Calculated properties

## near-interface V_O in a SiO₂/Si₃N₄ stack, 0.4 Å into the amorphous SiO2 from interface 1, at a site bonded to 2 Si
HSE06 results
remark: one site in one model; this method missed its lab check
isotropic Si-29 hyperfine coupling of the atom with the most spin (charge state +1): -230.9 MHz

## ScAl7N8 (space group Cm), As on Sc's site, an ordered alloy
G₀W₀@r2SCAN + r2SCAN relaxation energies results
remark: the host's gap may be too narrow; not converged with the cell's size; not checked against measurements
transition level above valence band (+2/0): 3.76 eV

## Cu(111) with adsorbed CH₃O
optB88-vdW//rev-vdW-DF2 results
remark: the same calculation in rev-vdW-DF2 missed its lab check
formation energy (against CH4(g), H2O(g) and H2(g)): 0.80 eV

## amorphous SiO₂ with 4.1×10¹⁴ OH/cm², reaction O-H* + Ru(EtCp)2 → O-Ru(EtCp)* + EtCpH (Ru(EtCp)2 = bis(ethylcyclopentadienyl)ruthenium) at a full inhibitor layer of (dimethylamino)trimethylsilane (bound by SiMe3(NMe2) + H* → SiC3H9* + C2H7N; 2.8 per nm²), less one molecule per cell,, 1.45 nm² cell, gas at 10 Pa
transition-state theory on r2SCAN+rVV10 results
remark: not checked against measurements; one patch of a glass that a learned potential made; the slab has a lower form; with estimated vibrations
log10 of the rate constant of desorption of the gaseous product in s⁻¹ (250 °C): 5.0
log10 of the reaction probability per collision (250 °C): -24.5

## a-MoO₃ surface (4.1 OH nm⁻²) representing the native oxide of molybdenum, reaction Hacac → acac* + H* (by O-H scission; Hacac = acetylacetone (enol)), 1.46 nm² cell
rev-vdW-DF2//r2SCAN+rVV10 results
remark: r2SCAN+rVV10 missed its lab check on barriers; a structure isn't fully relaxed; one patch of a glass that a learned potential made
activation barrier (from the adsorbed state): 0.44 eV

## Si(100)-(2×1), with one OH and one H on each dimer, and every OH on the same side of the row, N atom (in C9H24HfN3; bonded to 2 C and Hf; one of 3 alike) of the adsorbed product of the step O-H* + Hf(NEtMe)4 → O-Hf(NEtMe)3* + HNEtMe, coverage 0.85 per nm²
PBEsol ΔSCF on r2SCAN+rVV10 geometries results
remark: its lab check passed, but had no case like this; the product may have lower forms
core-level N 1s binding energy (from the vacuum level of the adsorbate-free surface, calibrated to one measured line): 402.59 eV

## bare platinum(111), reaction Ru(tmm)(CO)3 → Ru(tmm)(CO)2* + CO* (Ru(tmm)(CO)3 = tricarbonyl(trimethylenemethane)ruthenium) at a full inhibitor layer of trimethoxy(propyl)silane (bound by Si(nPr)(OMe)3 → SiC6H15O3* + ½ H2; 1.8 per nm²), less one molecule per cell,, 1.67 nm² cell, gas at 10 Pa
transition-state theory on optB88-vdW//r2SCAN+rVV10 results
remark: not checked against measurements; with estimated vibrations
Arrhenius activation energy of the reaction from the adsorbed state (250 °C): 0.37 eV
log10 of the rate constant of the reaction from the adsorbed state in s⁻¹ (250 °C): 9.5
log10 of the reverse rate constant in s⁻¹ (250 °C): 9.7
log10 of the forward rate per site in s⁻¹, ignoring the reverse reaction (250 °C): 4.2

## H-Ge(111) surface with each top Ge atom singly terminated, etch step (*Ge)3GeH + HCl(g) → (*Ge)2GeHCl + *GeH (HCl breaking the Ge-Ge back bond), 1.25 nm² cell
r2SCAN+rVV10 results
remark: not checked against measurements
adsorption energy before reaction (negative if bound): -0.14 eV
reaction energy (from the separated reactants to the product): 0.35 eV

## a-InGaZnO₄ obtained at a quenching rate of 3 K ps⁻¹, O atom (bonded to 1 In, 2 Ga and 1 Zn; to 1 In, 1 Ga and 1 Zn without the defect; 3.26 Å from the defect) at interstitial H (charge -1; as a hydroxyl; nearest metals Ga at 2.4 Å, In at 2.7 Å, Ga at 2.7 Å, In at 2.9 Å and Ga at 3.2 Å)
r2SCAN results
remark: not checked against measurements; a learned potential made the glass; it may ionize in a larger cell; metals trap two of the electrons, and in HSE06 such forms are almost never as stable as charge +1; without the cell's charged background, about 0.2 eV higher per unit of positive charge; with the core hole its sign may differ
initial-state O 1s binding-energy shift (relative to its element's mean in the defect-free film): 0.16 eV
initial-state O 1s binding-energy shift (relative to the same atom without the defect): 0.52 eV

## thermal ALD of Mo on Mo(110) from Mo((CH3)3CN)2Cl2, then O2, then CH3OH, doses: 10 Pa for 2 s then 100 Pa for 10 s then 100 Pa for 10 s, with 5 s purges
a mean-field microkinetic model on RPBE//rev-vdW-DF2 (worse than guessing on published processes) results
remark: this model missed its lab check; the model has no sink for the precursor's carbon, so any that stays limits growth; saturation is unsure, as dense layers rebuild the surface; no growth of Mo, with solid Mo4O11 favoured; that may be false, as this functional puts deposition too far uphill
net Mo growth per cycle (300 °C): 0.00 atoms/nm²
net Mo growth per cycle (400 °C): 0.00 atoms/nm²

## amorphous HfO₂ with 6.7×10¹⁴ OH/cm², reaction OH* + imidazole → N2C3H3* + H2O, 1.19 nm² cell
optB88-vdW//r2SCAN+rVV10 results
remark: not checked against measurements; one patch of a glass that a learned potential made
reaction energy (from the separated reactants to the adsorbed products): -0.80 eV
reaction energy (from the separated reactants to the separated products, with the surface annealed): 0.58 eV

## amorphous InGaZnO_x (In/Ga/Zn molar ratio 4/1/1), O atom (bonded to 2 In and 1 Ga; 3.98 Å from the defect) at an O vacancy holding one H (charge -1; as H on metal; the missing O was bonded to 2 In and 1 Ga; nearest metals In at 1.7 Å, In at 1.8 Å, In at 2.1 Å, In at 3.0 Å and In at 3.6 Å)
r2SCAN results
remark: such values missed their lab check; a learned potential made the glass; it may ionize in a larger cell; metals trap two of the electrons, and in HSE06 such forms are almost never as stable as charge +1
quadrupole coupling C_Q of ¹⁷O: 4.93 MHz
field-gradient asymmetry η: 0.32

## model native oxide of Cu: Cu₂O(100), bridging OH coverage 5.6 per nm², reaction CoCp(CO)2 → C7H4CoO2* + H* (by C-H scission; CoCp(CO)2 = dicarbonyl(cyclopentadienyl)cobalt), 1.43 nm² cell, gas at 10 Pa
transition-state theory on rev-vdW-DF2//r2SCAN+rVV10 results
remark: this method missed its lab check on sticking probabilities; a by-product's leaving isn't counted; the product can fall back, so it assumes a further step that takes 1 s; with estimated vibrations
log10 of the net rate per site in s⁻¹, ignoring competing reactions (150 °C): -8.4
log10 of the net rate per site in s⁻¹, ignoring competing reactions (250 °C): -7.1
log10 of the net rate per site in s⁻¹, ignoring competing reactions (350 °C): -7.8
log10 of the net rate per site in s⁻¹, ignoring competing reactions (450 °C): -8.6

## L10 NbIr
PBEsol results
remark: the lattice has imaginary phonons at 295 K in one or more functionals
lattice constant a: 2.8408 Å
lattice constant c: 3.8559 Å
experimental value: a = 2.848, c = 3.863 Å (diffraction)

## wurtzite ZnO with Cd on 33.3% of the cation sites, stress-free, one quasi-random Zn32Cd16O48 cell
PBEsol results
remark: not checked against measurements
lattice constant a: 3.350 Å
lattice constant c: 5.369 Å

## tungsten carbide (space group P-6m2), Cu diffusing by the vacancy mechanism, on C's site, paired with a vacancy of C, rich limits set by the pure elements or spontaneous vacancies, ignoring other compounds
r2SCAN results
remark: this method missed its lab check; diffusion in real samples may be far faster
activation energy of diffusion with equilibrium vacancies (W-rich): 4.71 eV
activation energy of diffusion with equilibrium vacancies (C-rich): 5.17 eV

## W(110) with adsorbed Al(CH₃)
rev-vdW-DF2 results
net Bader charge on the adsorbate: 0.72 e
work function change on adsorption (one adsorbate per 1.14 nm²): -0.14 eV
highest harmonic wavenumber of the adsorbate: 3020 cm-1

## wurtzite-structure Al₀.₇₅Sc₀.₂₅N with 16.7% of its cation sites occupied by In, stress-free, one quasi-random Al28Sc12In8N48 cell
LDA results
remark: the same calculation in r2SCAN+rVV10 missed its lab check
optical permittivity perpendicular to c: 5.52
optical permittivity along c: 5.80

## amorphous In-Ga-Zn oxide (In:Ga:Zn = 1:3:6), Ga atom (bonded to 4 O at 1.84 to 1.87 Å), defect-free, quenched sample 1
HSE06 on r2SCAN geometries results
remark: such values missed their lab check; a learned potential made the glass
quadrupole coupling C_Q of ⁷¹Ga: 12.6 MHz

## wurtzite AlN alloyed with Mg and Mo at 12.5% and 4.17% of the cation sites, respectively, stress-free, one quasi-random Al40Mg6Mo2N48 cell, single domain
HSE06 results
remark: not checked against measurements
elastic constant C11: 354 GPa
elastic constant C12: 134 GPa
elastic constant C13: 110 GPa
elastic constant C33: 292 GPa
elastic constant C44: 108 GPa

## SiI2CH2CHCH2 adsorbed on Ni/Si-terminated NiSi(111)
RPBE//rev-vdW-DF2 results
remark: the same calculation in rev-vdW-DF2 missed its lab check
formation energy (against CH4(g), SiH4(g), HI(g) and H2(g)): 0.88 eV

## amorphous Si₄₄N₆₂H₂₆ (a model of SiN:H at 20 at.% H concentration), reaction Si-H + NH3 → Si-NH2 + H2 of one molecule with one Si-H bond, at one 1.48 Å bond picked as typical, with the attacked Si bonded to H at 1.48, N at 1.73, N at 1.74 and N at 1.81 Å, and the leaving H to 1 Si
PBE0-D3(BJ) on r2SCAN+rVV10 geometries results
remark: barely checked against measurements; the glass is a bond-switching model; probably about 0.2 eV too low, to judge by coupled cluster on molecules
activation barrier (from the molecule's lowest state beside the bond): 1.98 eV

## pristine TiN(100), reaction [CH3O]* + Hf(NMe2)4 → NMe2* + [CH3O]Hf(NMe2)3 (Hf(NMe2)4 = tetrakis(dimethylamido)hafnium) at a full inhibitor layer of trimethoxy(propyl)silane (bound by Si(nPr)(OMe)3 → SiC5H13O2* + CH3O*; 1.7 per nm²), less one molecule per cell,, 1.78 nm² cell
r2SCAN+rVV10 results
remark: not checked against measurements; from a constrained structure, not a true saddle; its electronic state is in doubt; the constraint may raise the top; the products lie above the transition state
transition-state energy (relative to the separated reactants): -0.77 eV

## gas-phase dissociative electron attachment e⁻ + IrMe(CO) → Ir(CO)⁻ + CH3
r2SCAN-D4//ωB97X-D3(BJ) results
remark: not checked against measurements
thermochemical threshold energy at 0 K: 1.08 eV